Computed values

DFT (PBEsol) run on NaLuS2 (space group No. 141) finished: volume per atom = 20.6 Å³ per atom [measured: NaLuS2 (R-3m): volume = 21.49 Å³/atom (293 K, diffraction)]